DFT results

| crystal | space group | case | method | remark | result | measured |
|---|---|---|---|---|---|---|
| CuZnO2 | P3m1 | - | MACE-MPA-0 (machine-learned potential) | - | elastic stiffness constant C44 20.51 GPa; νH 0.413; longitudinal acoustic velocity (polycrystalline average) 5.325 km/s; polycrystalline transverse sound velocity 2.045 km/s; θD from the mean sound velocity 301.0 K | - |
| ordered W0.5Mo0.5 | Cmmm | +2% biaxial strain in the (001) plane | DFT (PBE) | - | strain energy per atom 17.00 meV/atom; average in-plane stress (tensile positive) 8.476 GPa | - |
| Li5VP2O9 | I4/mcm | - | PBE+U | - | maximum local spin moment 1.880 μ_B | - |
| Ba2RuNbO6 | Fm-3m | - | SCAN | - | density of states within about 0.2 eV of the Fermi energy 0.323 states/eV per atom; spin polarisation in the vicinity of the Fermi level -99.85 %; maximum local spin moment 0.779 μ_B | - |
| AlBP2 | P3m1 | - | DFT (PBE) | - | density ρ 2.565 g/cc; avg. NN distance rNN 2.094 Å; lattice parameter a 3.520 Å; c-axis length 6.019 Å; average of the 4 shortest interatomic distances from the Al site 2.302 Å | - |
| HfZrW2P4 | Pmm2 | -0.75% biaxial strain in the (010) plane | CHGNet 0.3.0 (machine-learned potential) | - | strain energy per atom 0.946 meV/atom; average in-plane stress (tensile positive) -1.230 GPa | - |
| bismuth selenide | Pnma | at 6 GPa | r²SCAN+rVV10 | - | electron band mass 0.25 m0 | Bi2Se3 (trigonal, R-3m) at ambient pressure: electron mass = 0.15 m_e (density-of-states) |
| aluminum nitride | Fm-3m | at 10 GPa | DFT (PBEsol) | - | Hill shear modulus 254.4 GPa; modulus of elasticity (Hill average) 596.9 GPa; enthalpy referenced to the hexagonal wurtzite (WZ) structure -32.06 meV/atom | AlN (P63mc) at ambient pressure: shear modulus = 135 GPa (isotropic average of measured elastic constants); AlN (hexagonal, P63mc) at ambient pressure: Young's modulus = 345 GPa |
| NbWS2Se2 | P-6m2 | - | DFT-LDA | - | density of states within about 0.2 eV of the Fermi energy 0.483 states/eV per atom | - |
| Ni6SiTe2 | I4mm | - | DFT (PBEsol) | - | E_form -0.3 eV atom⁻¹ | - |
| silica | Ima2 | +1.5% biaxial strain in the (001) plane | DFT (PBEsol) | doubtful | lattice parameter a 10.14 Å; cell length b 8.645 Å; c-axis length 5.127 Å | - |
| KLaO2 | R-3m | +3.6% biaxial strain in the (10-10) plane, other dimensions held | PET-OMat-S+D3(BJ) (machine-learned potential) | - | softest optical mode frequency at q = 0 (negative if unstable) 70.10 cm^-1 | - |
| VSnS4 | Cmmm | on the lattice of NbSnS4 | SCAN | - | magnetization M 0.2 Bohr magnetons per atom | - |
| ScIr6AsP3 | P-6 | - | MACE-MPA-0 (machine-learned potential) | - | elastic stiffness constant C11 297.2 GPa; elastic stiffness constant C12 180.6 GPa; elastic stiffness constant C13 206.2 GPa; elastic stiffness constant C33 310.6 GPa; elastic stiffness constant C44 -36.67 GPa | - |
| Sr2SnTiO6 | I4/m | - | rigid-ion Morse (force field) | doubtful | mean atomic volume 13 Å³/atom | - |
| TiVO4 | - | sheet | DFT (PBEsol) | - | density of states within about 0.2 eV of the Fermi energy 0.562 states/eV per atom; spin polarisation in the vicinity of the Fermi level 99.81 %; maximum local spin moment 0.931 μ_B | - |